Simulation summary

tetragonal SrSbP (P4/nmm) (biaxial ε∥ = +0.8%, (001) plane) was studied in DFT-PBEsol, where its E(ε) − E(0) equals 1.419 meV atom⁻¹ and its average in-plane stress (σxx + σyy)/2 (tensile > 0) equals 1.008 GPa.
monoclinic SnCdO₂ (P2₁/m) (in the unit cell of SnZnO₂) was studied in r²SCAN+D3(BJ) (remark: doubtful), where its hole eff. mass (directional harmonic avg.) equals 1.048 m_0.
SnPb4Si (P3m1) (at 1.5 GPa) was studied in DFT-PBE, where its ΔV/V0 equals -4.423 %.
Measurements on unstrained Te (P3121) find a highest zone-centre phonon of 141.2 cm⁻¹ (powder, Raman). Within MACE-MPA-0+D3(BJ) (machine-learned potential), tellurium-I (biaxial ε∥ = +2%, (0001) plane) (remark: doubtful: it relaxed to a cell whose proportions differ from the given one's by over 8%; without LO-TO splitting) is found to have an ω_max(Γ) of 95 cm-1.
Within DFT-PBEsol, tetragonal La₂Pd₂Cd (P4/mbm) (remark: without LO-TO splitting) is found to have an ω_max(Γ) of 147 cm-1.
Within r²SCAN+D3(BJ)-ATM, trigonal V₂W₂SSe₇ (P3m1) (in the unit cell of Nb₂W₂SSe₇) is found to have a net magnetization of 0.16 μ_B/atom.
In experiments on unstrained PtSi (phase not stated), the band gap is 0 eV (metallic, no gap). cubic PtSi (platinum monosilicide) (P2₁3) (in the unit cell of NiSi) was studied in DFT-PBE, where its theoretical energy gap equals 0.00 eV.
Within DFT (LDA), orthorhombic KTiSSe (Pmm2) is found to have a net magnetization of 0.23 μ_B/atom.
cubic Na₃MgYSe₄ (P4̄3m) was studied in PET-OMat-S (machine-learned potential), where its V/N equals 29.4 Å3/atom.
Within PET-OMat-S (machine-learned potential), orthorhombic FeHf₂NbO₈ (Cmm2) is found to have a bulk modulus K of 195 GPa.
Within DFT-PBE, rhombohedral YSc₂Al₂N₅ (R3m) (under biaxial strain of +1.5% in the (101̄0) plane, other dimensions fixed) (remark: doubtful: the gap is so narrow that the bands may be inverted) is found to have a conduction-band effective mass of 0.31 m_0.
tetragonal In₂Ga₃As₅ (I4̄m2) (under uniaxial strain of +0.75% in the [110] direction) was studied in MACE-MPA-0 (machine-learned potential), where its E(ε) − E(0) equals 0.169 meV atom⁻¹ and its stress along the uniaxial loading direction (positive for tension) equals 0.282 GPa.
monoclinic BiS₂ (bismuth disulfide) (C2/m) (under uniaxial strain of -1.6% in the [100] direction) was studied in MACE-MPA-0+D3(BJ) (machine-learned potential), where its E(ε) − E(0) equals 1.247 meV atom⁻¹ and its stress along the uniaxial loading direction (positive for tension) equals -1.072 GPa.
When unstrained AlAs (F-43m) is measured, the volume is 22.67 Å³/atom (diffraction). zinc-blende AlAs (F-43m) (-1.5% biaxial strain in the (001) plane) was studied in CHGNet 0.3.0+D3(BJ) (machine-learned potential), where its V/N equals 22.5 Å3/atom.
orthorhombic SrCaO₂ (Pnma) was studied in rigid-ion Morse (force field), where its bulk modulus K equals 81 GPa.
Within AM05, tetragonal ZrHfO₄ (P4̄m2) is found to have a V/N of 11.1 Å3/atom.
Within SevenNet-l3i5+D3(BJ) (machine-learned potential), trigonal In₄Se₃S (P3m1) is found to have a bulk modulus K of 30 GPa.
ZnSnO2 (P4mm) was studied in PBE+D3(BJ), where its lowest optical phonon frequency at Γ (imaginary shown as negative) equals 145.0 cm-1.
trigonal In₃Sb₂As (P3m1) was studied in DFT (LDA), where its V/N equals 31.4 Å3/atom.
orthorhombic SnSi₃Ge₄ (Amm2) ([100], [001] shear strain component = +2.4%) was studied in DFT-PBE, where its mean NN distance equals 2.447 angstrom, its shortest bond length from Ge to its first coordination sphere equals 2.401 angstrom and its d_max from Ge to its first coordination shell equals 2.612 angstrom.
Within DFT-PBEsol, monoclinic FeCo₃Ni (Cm) (biaxial ε∥ = -1.5%, (001) plane) is found to have a cell parameter a of 8.013 angstrom, a cell length b of 2.417 angstrom, a unit-cell parameter c of 6.060 angstrom, a D_calc of 9.320 g/cm^3, a mean NN distance of 2.411 angstrom and a shortest bond length from Co to its first coordination sphere of 2.405 angstrom.
rhombohedral Pb₂SeTe (R3̄m) was studied in PET-OMAD-S (machine-learned potential), where its V/N equals 30.9 Å3/atom.
Within PBE+U, Na4AuCoO5 (Cmcm) is found to have an E_f of -1.47 eV atom⁻¹.
Within DFT-PBE, a sheet of GaSbSe2Te (+3% biaxial strain in its plane) is found to have a mean NN distance of 2.791 angstrom, a thickness between the outermost atoms of 6.587 angstrom, a shortest bond length from Sb to its first coordination sphere of 2.814 angstrom and a d_max from Sb to its first coordination shell of 3.142 angstrom.